Pd6AlSe2 [I-4m2]; r²SCAN; calculated electronic band gap: 0.00 eV
InAsSe [C2/m]; r2SCAN+rVV10; calculated electronic band gap: 0.47 eV
Sc4Ga3Ge [Imm2]; r²SCAN; calculated electronic band gap: 0.00 eV
S2Tl3 [P2_1]; HSE06; calculated electronic band gap: 1.69 eV
Nb3Ge2 [P4/mbm]; r²SCAN; calculated electronic band gap: 0.00 eV
Ba3Ga3TaSi2O14 [P321]; G0W0 with spin-orbit coupling; calculated electronic band gap: 6.44 eV
BaGa2SiS6 [P1]; HSE06; calculated electronic band gap: 3.75 eV; vs measured: BaGa2SiS6 (trigonal, R3): band gap = 3.75 eV
C4NSc8 [R-3m]; r²SCAN; calculated electronic band gap: 0.00 eV
Ca4O5Zn [I4/m]; r²SCAN; calculated electronic band gap: 3.84 eV
Al6MoO12 [R-3]; HSE06; calculated electronic band gap: 3.74 eV
Mg2S3Zn [Cc]; G0W0 with spin-orbit coupling; calculated electronic band gap: 4.82 eV
K2Ti4O9 [C2/m]; DD-r2SCANH; calculated electronic band gap: 5.80 eV; vs measured: band gap = 3.54 eV (optical absorption edge)
Ca4O9Ta2 [P-3c1]; HSE06; calculated electronic band gap: 6.29 eV
Si3SnTe4 [R3m]; HSE06; calculated electronic band gap: 0.26 eV
NdBiO2Cl2 [P4mm]; HSE06 (remark: 4f levels left out); calculated electronic band gap: 3.66 eV
geikielite (magnesium metatitanate) [R-3]; DD-RSH-CAM; calculated electronic band gap: 6.84 eV; vs measured: band gap = 3.7 eV (geikielite)
Cd3STe2 [P3m1]; r²SCAN; calculated electronic band gap: 0.58 eV
Ge3Ru2 [P-4c2]; DD-RSH-CAM with spin-orbit coupling; calculated electronic band gap: 0.54 eV; vs measured: band gap = 0.34 eV (tetragonal (high-temperature), high-temperature phase, from resistivity, resistivity vs temperature)
AgBiOS [P4/nmm]; HSE06; calculated electronic band gap: 1.40 eV; vs measured: band gap = 1.5 eV (tetragonal ZrSiCuAs type, powder, diffuse reflectance UV-Vis)
barium metaniobate [Pbam]; HSE06; calculated electronic band gap: 4.08 eV; vs measured: BaNb2O6 (C2221): band gap = 3.84 eV (powder, diffuse reflectance)
AsIn4P3 [Amm2]; G0W0 with spin-orbit coupling; calculated electronic band gap: 1.00 eV
MnS4Zn3 [P3m1]; HSE06; calculated electronic band gap: 3.44 eV
AsGePZn [I2_12_12_1]; an optimally tuned hybrid with spin-orbit coupling; calculated electronic band gap: 1.63 eV
cooperite (platinum monosulfide); DD-r2SCANH with spin-orbit coupling; calculated electronic band gap: 1.26 eV; vs measured: optical gap = 1.4 eV (at an unstated temperature, by diffuse reflectance)
chalcopyrite magnesium silicon phosphide [I-42d]; TASK; calculated electronic band gap: 2.12 eV; vs measured: band gap = 2.03 eV (chalcopyrite)
Ge2K2O7Zr [C2/c]; HSE06 with spin-orbit coupling; calculated electronic band gap: 5.94 eV
BiCsPd [P2_1/m]; r2SCAN+rVV10; calculated electronic band gap: 0.00 eV
lithium metaarsenate [R3c], spin-restricted; HSE06+D3; calculated electronic band gap: 3.82 eV
Ac3O6Tl [Cmc2_1]; HSE06; calculated electronic band gap: 2.95 eV
Y2NiZn [Amm2]; r²SCAN; calculated electronic band gap: 0.00 eV
BiCuPtS3 [P212121]; HSE06; calculated electronic band gap: 1.28 eV
In5LaPd [P4/mmm]; r2SCAN+rVV10; calculated electronic band gap: 0.00 eV